Simulation summary

According to MACE-MPA-0 (machine-learned potential), PbTiN2 in R-3m (remark: without LO-TO splitting) has a top zone-centre optical mode of 474 cm⁻¹.

According to LDA, wurtzite mercury(II) selenide (remark: without LO-TO splitting) has a top zone-centre optical mode of 183 cm⁻¹. Measurements on HgSe (F-43m) find a highest zone-centre phonon of 133 cm⁻¹ (90 K, Raman scattering).

At the MACE-MPA-0 (machine-learned potential) level, Pb2HfTiO6 in R3m (remark: without LO-TO splitting) shows a top zone-centre optical mode of 766 cm⁻¹.

According to PBEsol, In4SeS3 in Pm (remark: without LO-TO splitting) has a top zone-centre optical mode of 308 cm⁻¹.

At the PBEsol level, InGa2N3 in I-4m2 (+2% uniaxial strain along [001]) (remark: without LO-TO splitting) shows a top zone-centre optical mode of 644 cm⁻¹.

At the MACE-MPA-0 (machine-learned potential) level, Nb4Ga3Al in Pmmm (remark: without LO-TO splitting) shows a top zone-centre optical mode of 274 cm⁻¹.

According to MACE-MPA-0 (machine-learned potential), Re2Cr in P-3m1 (remark: without LO-TO splitting) has a top zone-centre optical mode of 184 cm⁻¹.

At the AM05 level, hexagonal-diamond Ge in P63/mmc (+2.4% shear strain between [11-20] and [0001]) (remark: without LO-TO splitting) shows a top zone-centre optical mode of 299 cm⁻¹. In the lab, unstrained Ge (4-layer polytype, P63/mmc) shows a highest zone-centre phonon of 299 cm⁻¹ (powder, Raman).

At the PET-MAD-S 1.6 (machine-learned potential) level, K2AgAs in P63/mmc (remark: without LO-TO splitting) shows a top zone-centre optical mode of 149 cm⁻¹.

At the PBEsol level, a two-dimensional crystal of WSSe (+1.5% biaxial strain in its plane) (remark: without LO-TO splitting) shows a top zone-centre optical mode of 412 cm⁻¹.

At the PBE level, rock-salt CrN in Fm-3m (remark: not the ground state; without LO-TO splitting) shows a top zone-centre optical mode of 224 cm⁻¹. Experimentally, CrN (Fm-3m) has a highest zone-centre phonon of 403 cm⁻¹ (film, 300 K, far-infrared ellipsometry).

At the PBE level, ordered Sn0.25Si0.75 in P-4m2 (+2% biaxial strain in the (110) plane) (remark: without LO-TO splitting) shows a top zone-centre optical mode of 431 cm⁻¹.

According to PBEsol, ordered ZnS0.5Te0.5 in R3m (+1.6% biaxial strain in the (0001) plane) (remark: without LO-TO splitting) has a top zone-centre optical mode of 295 cm⁻¹.

According to PET-MAD-S 1.6 (machine-learned potential), InGaPAs in R3m (-1.5% biaxial strain in the (0001) plane) (remark: without LO-TO splitting) has a top zone-centre optical mode of 322 cm⁻¹.

At the MACE-MPA-0 (machine-learned potential) level, Fe3Pt2Ni3 in P4mm (remark: without LO-TO splitting) shows a top zone-centre optical mode of 239 cm⁻¹.

At the PET-OMat-S (machine-learned potential) level, CGeSi10 in Cm (remark: without LO-TO splitting) shows a top zone-centre optical mode of 623 cm⁻¹.

At the PBEsol+D3(BJ) level, wurtzite GaP in P63mc (remark: without LO-TO splitting) shows a top zone-centre optical mode of 382 cm⁻¹. In experiments on GaP (zinc blende, F-43m), the highest zone-centre phonon is 367 cm⁻¹ (Raman spectroscopy).

According to PBEsol, ordered Nb0.5Ta0.5C in P4/mmm (remark: without LO-TO splitting) has a top zone-centre optical mode of 626 cm⁻¹.

At the SevenNet-0 (machine-learned potential) level, Nb2CGe in R-3m (remark: without LO-TO splitting) shows a top zone-centre optical mode of 525 cm⁻¹.

According to PBE+D3(BJ), titanium disulphide in P-3m1 (remark: without LO-TO splitting) has a top zone-centre optical mode of 383 cm⁻¹.

According to PBE, 1T-palladium ditelluride (remark: without LO-TO splitting) has a top zone-centre optical mode of 177 cm⁻¹.

At the PET-OMat-S (machine-learned potential) level, MnIn2TiO6 in P-6m2 (remark: without LO-TO splitting) shows a top zone-centre optical mode of 630 cm⁻¹.

At the PBEsol level, MgZn3S3Se in P3m1 (remark: without LO-TO splitting) shows a top zone-centre optical mode of 364 cm⁻¹.

According to PBEsol, ordered Ga0.5Al0.5N in P3m1 (-1.5% biaxial strain in the (0001) plane) (remark: without LO-TO splitting) has a top zone-centre optical mode of 713 cm⁻¹.

At the MACE-MPA-0+D3(BJ) (machine-learned potential) level, Ba3Pb2O7 in I4/mmm (remark: without LO-TO splitting) shows a top zone-centre optical mode of 550 cm⁻¹.

At the MACE-MPA-0+D3(BJ) (machine-learned potential) level, ordered In0.5Al0.5Sb in P-4m2 (remark: without LO-TO splitting) shows a top zone-centre optical mode of 294 cm⁻¹.

At the PBE level, a two-dimensional crystal of diantimony tritelluride (+0.5% biaxial strain in its plane) (remark: without LO-TO splitting) shows a top zone-centre optical mode of 168 cm⁻¹.

At the PBE level, Zn4GeSiO8 in I-4 (remark: without LO-TO splitting) shows a top zone-centre optical mode of 850 cm⁻¹.

At the SevenNet-l3i5+D3(BJ) (machine-learned potential) level, lead zirconate titanate 50/50 in Pmm2 (started as Pmm2) (remark: without LO-TO splitting) shows a top zone-centre optical mode of 701 cm⁻¹.

According to MACE-MPA-0 (machine-learned potential), GaAl2BSb4 in Pmm2 (remark: without LO-TO splitting) has a top zone-centre optical mode of 388 cm⁻¹.

According to PET-MAD-S 1.6 (machine-learned potential), ordered Sc0.5In0.5N in R-3m (remark: without LO-TO splitting) has a top zone-centre optical mode of 607 cm⁻¹.

At the PBEsol level, titanium(IV) oxide in Pnma (remark: without LO-TO splitting) shows a top zone-centre optical mode of 1006 cm⁻¹. In experiments on TiO2 (P42/mnm), the highest zone-centre phonon is 828 cm⁻¹ (300 K, polarised Raman).